Calculated properties

[HSE06] copper(II) aluminate [#227], uniaxial [111] strain of +0.5% (remark: doubtful: the run may have ended in a false, metastable or unconverged electronic or spin state): maximum local spin moment = 0.703 μ_B
[r²SCAN] Cs2 I6 Po1 [#225], ε_biax = +4.5% in the (110) plane: calculated density = 4.437 g/cm3, mean NN distance = 3.274 angstrom, d_min(I–first shell) = 3.017 angstrom, distance from iodine to the furthest atom in its first coordination sphere = 3.029 angstrom, relative change in the (110) interplanar spacing = -1.969 %
[HSE06] Li2CdSiS2Te2 [C2]: calculated bandgap energy = 2.66 eV
[BLYP+D3(BJ)] Ba1 H4 O4 P2 [#68], uniaxial [001] strain of +1% (remark: doubtful: it relaxed to a cell whose proportions differ from the given one's by over 8%): directional harmonic mean hole mass ⟨1/m_h*⟩⁻¹ = 1.361 m0, E_strain = 0.371 meV per atom, σ_uniaxial (tensile > 0) = 0.577 GPa
[GGA-PBEsol] Al1 Mn5 Pb2 [#139]: E_form = 0.42 eV per atom
[HSE06] diboron trioxide-II: calculated bandgap energy = 10.63 eV [measured: B2O3 (phase not stated): band gap = 9.0 eV]
[GGA-PBEsol] wurtz-stannite AgCd2GaS4, uniaxial [001] strain of -3.6%: directional harmonic mean hole mass ⟨1/m_h*⟩⁻¹ = 0.392 m0, E_strain = 7.194 meV per atom, σ_uniaxial (tensile > 0) = -2.603 GPa
[vdW-DF-cx] thortveitite-type indium digermanate, ε_biax = -1.2% in the (100) plane: volume = 13.1 Å3/atom [measured: unstrained In2Ge2O7 (C2/m): volume = 12.54 Å³/atom (diffraction)]